Computed values

W2CoNiSi2 (space group Ama2, #40) / r2SCAN / site magnetic moment (max.): 0.64 μB / saturation magnetization: 0.14 T / spin polarization ratio at the Fermi energy (absolute value): 35 % / energy by which FM order is favored over the best competing order: 11 meV per magnetic atom
Cu2GeO4 (space group P4/nmm, #129) / r2SCAN / site magnetic moment (max.): 0.61 μB / saturation magnetization: 0.00 T / energy by which FM order is favored over the best competing order: -63.2 meV per magnetic atom; vs experiment: Cu2GeO4 (I41/amd): ordered moment 0.89 μB (for Cu, 2 K, neutron powder diffraction)
Li4Mn5O12 (space group C2, #5) / r2SCAN+U (remark: the magnetic order is undecided) / site magnetic moment (max.): 2.68 μB / saturation magnetization: 0.89 T
Cu3VO5Cl (space group Cm) / r2SCAN / site magnetic moment (max.): 0.65 μB / saturation magnetization: 0.03 T / spin polarization ratio at the Fermi energy (absolute value): 54 %
BaFe2Si2O8 (space group P31m, #157) / r2SCAN+U / site magnetic moment (max.): 3.69 μB / saturation magnetization: 0.00 T / energy by which FM order is favored over the best competing order: -261 meV per magnetic atom
Fe2O3 (space group Imma, #74) / HSE06 / site magnetic moment (max.): 4.01 μB / saturation magnetization: 0.53 T / energy by which FM order is favored over the best competing order: -269 meV per magnetic atom; vs experiment: Fe2O3 (maghemite (γ)): saturation magnetisation 0.54 T (298 K); Fe2O3 (α, R-3c): ordered moment 4.9 μB (for Fe)
CdNpO4 (space group Cmmm, #65) / r2SCAN / site magnetic moment (max.): 0.94 μB / saturation magnetization: 0.00 T / energy by which FM order is favored over the best competing order: -7 meV per magnetic atom
MnFeO2 (space group C2/m, #12) / r2SCAN+U+rVV10 / site magnetic moment (max.): 4.23 μB / saturation magnetization: 0.00 T / energy by which FM order is favored over the best competing order: -62 meV per magnetic atom
Y2Ru3Al (space group P63/mmc, #194) / PBEsol (remark: the magnetic order is undecided) / site magnetic moment (max.): 0.38 μB / saturation magnetization: 0.13 T / spin polarization ratio at the Fermi energy (absolute value): 19 % / energy by which FM order is favored over the best competing order: 1 meV per magnetic atom
Cs3Mn6Te8 (space group C2, #5) / PBE / site magnetic moment (max.): 3.93 μB / saturation magnetization: 0.17 T / spin polarization ratio at the Fermi energy (absolute value): 100 % / energy by which FM order is favored over the best competing order: -298 meV per magnetic atom
RbKCoO3 (space group Ama2, #40) / r2SCAN+U / site magnetic moment (max.): 2.85 μB / saturation magnetization: 0.00 T / energy by which FM order is favored over the best competing order: -308.6 meV per magnetic atom
AgP2O6 (space group Pbam) / r2SCAN / site magnetic moment (max.): 0.51 μB / saturation magnetization: 0.00 T / energy by which FM order is favored over the best competing order: -45 meV per magnetic atom
KMnO2 (space group Pna21, #33) / r2SCAN+U / site magnetic moment (max.): 3.19 μB / saturation magnetization: 0.00 T / energy by which FM order is favored over the best competing order: -8 meV per magnetic atom
HgAl(CO3)2 (space group R-3, #148) / r2SCAN (remark: the magnetic order is undecided) / site magnetic moment (max.): 0.30 μB / saturation magnetization: 0.00 T
Ca2CoO2Br2 (space group Cmce, #64) / r2SCAN+U+rVV10 / site magnetic moment (max.): 2.46 μB / saturation magnetization: 0.00 T / energy by which FM order is favored over the best competing order: -105 meV per magnetic atom
KMn2O4 (space group P1, #1) / r2SCAN+U / site magnetic moment (max.): 3.29 μB / saturation magnetization: 0.00 T / energy by which FM order is favored over the best competing order: -22 meV per magnetic atom
Zr3FeB5 (space group Amm2, #38) / PBE / site magnetic moment (max.): 0.85 μB / saturation magnetization: 0.00 T / spin polarization ratio at the Fermi energy (absolute value): 0.0 % / energy by which FM order is favored over the best competing order: 0.0 meV per magnetic atom
UH2(BH4) (space group P-3m1) / PBE / site magnetic moment (max.): 2.05 μB / saturation magnetization: 0.46 T / spin polarization ratio at the Fermi energy (absolute value): 100 % / energy by which FM order is favored over the best competing order: 0.0 meV per magnetic atom
Ca2EuSbO6 (space group R3) / r2SCAN (remark: the magnetic order is undecided) / site magnetic moment (max.): 5.91 μB / saturation magnetization: 0.51 T / energy by which FM order is favored over the best competing order: 1 meV per magnetic atom
LiNiVF6 (space group P42nm, #102) / r2SCAN+U / site magnetic moment (max.): 1.75 μB / saturation magnetization: 0.00 T / energy by which FM order is favored over the best competing order: -14 meV per magnetic atom
U2Mn3Si (space group P63/mmc) / r2SCAN / site magnetic moment (max.): 2.60 μB / saturation magnetization: 0.33 T / spin polarization ratio at the Fermi energy (absolute value): 45 %
MgV3O6 (space group P1, #1) / r2SCAN+U / site magnetic moment (max.): 1.48 μB / saturation magnetization: 0.58 T / energy by which FM order is favored over the best competing order: 9 meV per magnetic atom
TlTi2F7 (space group I4/mmm, #139) / r2SCAN / site magnetic moment (max.): 0.64 μB / saturation magnetization: 0.00 T / energy by which FM order is favored over the best competing order: -20 meV per magnetic atom
LiCrVF6 (space group P42nm, #102) / r2SCAN / site magnetic moment (max.): 2.54 μB / saturation magnetization: 0.70 T / energy by which FM order is favored over the best competing order: 2 meV per magnetic atom